Computed values

Calculations on orthorhombic perovskite strontium hafnate (Pnma) with DFT (r2SCAN) yield a √⟨u_a²⟩ of Sr at 298 K of 0.088 angstrom, a √⟨u_b²⟩ of Sr at 298 K of 0.084 angstrom, an rms vibrational amplitude of strontium in the c direction at 298 K of 0.082 angstrom, a √⟨u_a²⟩ of Hf at 298 K of 0.054 angstrom, a √⟨u_b²⟩ of Hf at 298 K of 0.055 angstrom and an rms vibrational amplitude of hafnium in the c direction at 298 K of 0.054 angstrom.
With r2SCAN with spin–orbit coupling, we obtain for hole carriers in SrNb8O14 (Pbam) (remark: The undoped crystal's own electrons and holes change the coefficient by 10 μV/K or more up to 10¹⁸ per cm³ at 300 K, up to 10²⁰ at 600 K and up to 10²¹ at 900 K, and the second set's often at heavier doping and lower temperature too. Those values, of which some even have their sign reversed, hang on the gap, and on giving electrons and holes the same relaxation time. r2SCAN usually makes a gap too narrow. HSE06 gives these bands a gap of 0.92 eV) a S at carrier concentration 1e+18 cm⁻³ and T = 900 K of -215 μV/K, a S at carrier concentration 1e+19 cm⁻³ and T = 900 K of -208 μV/K, a S at carrier concentration 1e+20 cm⁻³ and T = 900 K of -96 μV/K and a S at carrier concentration 1e+21 cm⁻³ and T = 900 K of 181 μV/K.
With DFT (r2SCAN), we obtain for Li5ReO6 (C2/m) an average on-site harmonic force constant for lithium of 58 N/m, an average on-site harmonic force constant for rhenium of 789 N/m and an average on-site harmonic force constant for oxygen of 232 N/m.
Calculations on Nd3AgSiSe7 (P6_3) (at 600 K) with r2SCAN+rVV10 yield a third-order anharmonic force in classically sampled thermal configurations as a percent of the harmonic force of 24, a four-phonon percentage of the total scattering rate of heat-carrying phonons of 12 and a Wigner coherence term as a percentage of total κ_L of 25.
With DFT (r2SCAN), we obtain for molybdenum(VI) oxide (R3c) an E_above_hull of 14 meV atom⁻¹, an atomization energy per atom of 5.59 eV per atom and a D_calc of 4.44 g/cc. When MoO3 (orthorhombic, Pnma) is measured, the density is 4.71 g/cm³. When MoO3 (rhombic, Pnma) is measured, the cohesive energy is 5.5367 eV per atom (0 K).
With HSE06 with spin–orbit coupling, we obtain for free carriers (electrons) in Sr2ZnTeO6 (C2/m) a S at carrier concentration 1e+18 cm⁻³ and T = 900 K of -500 μV/K, a S at carrier concentration 1e+19 cm⁻³ and T = 900 K of -305 μV/K and a S at carrier concentration 1e+20 cm⁻³ and T = 900 K of -129 μV/K.
With r2SCAN+rVV10, we obtain for Cs2MnP2Se6 (P2_1/c) (remark: without LO-TO splitting) a maximum zone-center phonon frequency (no LO-TO splitting) of 479 cm^-1. When it is measured, the highest zone-centre phonon is 481 cm⁻¹ (powder, far-infrared absorption in a CsI pellet).
With HSE06 with spin–orbit coupling, we obtain for free carriers (electrons) in Ba5BiSbO2 (P4/mmm) a S at carrier concentration 1e+18 cm⁻³ and T = 600 K of -419 μV/K, a S at carrier concentration 1e+19 cm⁻³ and T = 600 K of -235 μV/K and a S at carrier concentration 1e+20 cm⁻³ and T = 600 K of -89 μV/K.
Calculations on LiSr2SiO4F (P2_1/m) with DFT (r2SCAN) yield a static dielectric constant of 14.8.
Calculations on praseodymium oxysulfide (P-3m1) with DFT (r2SCAN) yield an rms vibrational amplitude of praseodymium in the c direction at 298 K of 0.067 angstrom, a u_rms of Pr perpendicular to c at 298 K of 0.066 angstrom, an rms vibrational amplitude of oxygen in the c direction at 298 K of 0.078 angstrom, a u_rms of O perpendicular to c at 298 K of 0.079 angstrom, an rms vibrational amplitude of sulfur in the c direction at 298 K of 0.074 angstrom and a u_rms of S perpendicular to c at 298 K of 0.081 angstrom.
With r2SCAN+rVV10, we obtain for Li3(TeO3)(OH) (P2_1/m) a phonon free energy F_ph(50 K) of 97 meV atom⁻¹, a phonon free energy F_ph(100 K) of 95 meV atom⁻¹, a phonon free energy F_ph(200 K) of 87 meV atom⁻¹, a phonon free energy F_ph(298 K) of 73 meV atom⁻¹, a phonon free energy F_ph(600 K) of -4 meV atom⁻¹ and a phonon free energy F_ph(1000 K) of -158 meV atom⁻¹.
With r2SCAN+rVV10 and r2SCAN, we obtain for LiTlHPO3 (C2) a maximum longitudinal piezoelectric stress coefficient of 0.21 C/m2, an effective d_33 along the optimum direction of 5.5 pC/N, a maximum shear piezoelectric response d_shear of 11.3 pC/N, a hydrostatic piezoelectric strain coefficient (magnitude) of 0.6 pC/N, a maximum g_33 over all directions of 55.1 mV m/N and a highest thickness coupling coefficient k_t² of 0.8 %.